DFT results

Formula  Space group  Case  experimental value  Theory  Remark  Result
kesterite Cu2ZnGeS4  I-4  -3% biaxial strain in the (110) plane  unstrained Cu2ZnGeS4 (I-4): a = 5.342, c = 10.51 Å (X-ray diffraction); unstrained Cu2ZnGeS4 (orthorhombic, Pmn21): density 4.34 g/cm³  HSE06  -  lattice constant c 10.24 Å; density 4.476 g/cm³; mean distance to the nearest neighbour 2.248 Å; shortest distance from Zn to its first shell of neighbours 2.308 Å; longest distance from Zn to its first shell of neighbours 2.320 Å; strain normal to the (110) plane 2.428 %
Na₃Ag₂AuF₆  C2/m, monoclinic  -1.6% biaxial strain parallel to (001)  -  r2SCANh  -  calculated smallest direct gap 3.156 eV
Cs₂V₂TeSSe₄  P1, triclinic  -  -  HSE06  -  volume 32.9 Å³ per atom
VMnIrNi  Pmmm, orthorhombic  -1% axial strain in the [100] direction  -  r2SCAN+rVV10  doubtful  density of states within about 0.2 eV of the Fermi level 0.790 states/eV per atom; mean Fermi velocity 3.252 10⁵ m/s; spin polarisation near the Fermi level -33.01 %; largest spin moment on one atom 3.343 μB; energy relative to the unstrained cell 0.605 meV/atom; uniaxial stress, positive in tension -1.550 GPa
Al₄GaN₅  R-3m, rhombohedral  -  -  PET-MAD-S 1.6 (machine-learned potential)  -  volume 8.5 Å³ per atom
KAg2Cl3  Immm  -  -  GGA-PBEsol  -  bulk modulus 27 GPa
KCoTe₂  R3m, rhombohedral  -  -  mBEEF  -  calculated band gap 0.43 eV
Hf₂Ti₂O  P4/mmm, tetragonal  in the Hf₂Zr₂O lattice  -  r²SCAN  -  lowest optical phonon at the zone centre (negative if imaginary) 81.17 cm⁻¹
LaAlSi  P-6m2  -  -  MS1  doubtful  mean Fermi velocity 4.531 10⁵ m/s
CrGeSTe  R-3m, rhombohedral  -  -  r²SCAN  doubtful: it relaxed to a cell whose proportions differ from the given one's by over 8%  volume 22.3 Å³ per atom
SrPdCuGe₂  I-4m2, tetragonal  at a pressure of 4 GPa  -  GGA-PBEsol  -  lowest optical phonon at the zone centre (negative if imaginary) 50.65 cm⁻¹
LiFeF₆  P312, trigonal  -  -  GGA-PBEsol  doubtful  hole mass (harmonic mean over directions) 5.766 m_e
WMoTaC3  P-6  on the lattice of WMoCrC3  -  HSE06  -  density of states within about 0.2 eV of the Fermi level 0.241 states/eV per atom
RuSi  P21/c  -  RuSi (cubic): density 8.246 g/cm³  r²SCAN  -  density 8.293 g/cm³; mean distance to the nearest neighbour 2.416 Å; lattice constant a 4.582 Å; lattice constant b 4.629 Å; lattice constant c 5.412 Å; β of the conventional cell 115.7 °
Rb₄AuBr₃  Cmmm, orthorhombic  in the Cs₄AuBr₃ lattice  -  r²SCAN  -  calculated band gap 3.62 eV
LaY₂F₃At₆  Cm, monoclinic  -  -  HSE06+D3(BJ)  -  calculated smallest direct gap 2.833 eV
Fe₂CuAl₃  P4/mmm, tetragonal  -0.75% axial strain in the [110] direction  -  PET-OMat-S (machine-learned potential)  -  volume 12.2 Å³ per atom
SrMn₂Sb₂  P-3m1, trigonal  -1% biaxial strain parallel to (0001)  -  AM05  not the ground state  density of states within about 0.2 eV of the Fermi level 1.245 states/eV per atom; spin polarisation near the Fermi level -54.20 %; largest spin moment on one atom 3.153 μB
Se₂S  C2, monoclinic  -  -  HSE06+D3  -  lattice constant a 7.824 Å; lattice constant b 4.765 Å; lattice constant c 4.714 Å; density 3.591 g/cm³; mean distance to the nearest neighbour 2.201 Å; β of the conventional cell 90.29 °
B₃PAsSb  P3m1, trigonal  -  -  sX-LDA  -  calculated smallest direct gap 2.142 eV; hole mass (harmonic mean over directions) 0.259 m_e
Sr3ZnO4  I-42m  -  -  r²SCAN  -  calculated smallest direct gap 2.949 eV
K2NiF4-type Rb2MgF4  I4/mmm  +3% uniaxial strain along [100], other dimensions held  -  DD-PBE0  doubtful: the differences between the cells may be largely numerical noise or rounding  calculated smallest direct gap 11.96 eV
Cd₃HgSTe₃  Pm, monoclinic  at a pressure of 6 GPa  -  HSE06  -  calculated smallest direct gap 1.135 eV
PtAg₃Zn₄  P4/mmm, tetragonal  -  -  LAK  -  calculated band gap 0.00 eV
Sc₂Te₃  C2/c, monoclinic  at a pressure of 6 GPa  Sc2Te3 (Fddd) at ambient pressure: volume 29.41 Å³/atom (298 K, diffraction)  GGA-PBEsol  -  volume 25.6 Å³ per atom
HfIrCu₂  P4/mmm, tetragonal  -  -  r²SCAN  -  density of states within about 0.2 eV of the Fermi level 0.692 states/eV per atom; mean Fermi velocity 3.716 10⁵ m/s; Drude plasma energy (mean over directions) 4.804 eV; Drude plasma energy (in the basal plane) 5.360 eV; Drude plasma energy (along c) 3.432 eV; resistivity times mean free path, ρλ (mean over directions) 9.900 10⁻¹⁶ Ω m²
Na₂HgSe₂  I4/mmm, tetragonal  -0.8% biaxial strain parallel to (001)  -  GGA-PBEsol  without LO-TO splitting  highest zone-center phonon 257 cm⁻¹
MgScIrRh  F-43m, cubic  -  -  TPSS  -  density of states within about 0.2 eV of the Fermi level 0.413 states/eV per atom; mean Fermi velocity 7.655 10⁵ m/s
Mg3N2  P63/mmc  -1.5% biaxial strain in the (0001) plane  unstrained Mg3N2 (anti-bixbyite, Ia-3): band gap 2.8 eV  HSE12  -  calculated band gap 3.02 eV
Ta₄ZrNbC₂N₄  Cm, monoclinic  -  -  r2SCAN+SOC  -  volume 12.0 Å³ per atom
Heusler Rh₂CuSn  Fm-3m, cubic  -  -  SCAN  -  density of states within about 0.2 eV of the Fermi level 0.377 states/eV per atom; mean Fermi velocity 5.448 10⁵ m/s
Ga₃BP₄  R3m, rhombohedral  +1% axial strain in the [0001] direction  -  BEEF-vdW  -  volume 18.8 Å³ per atom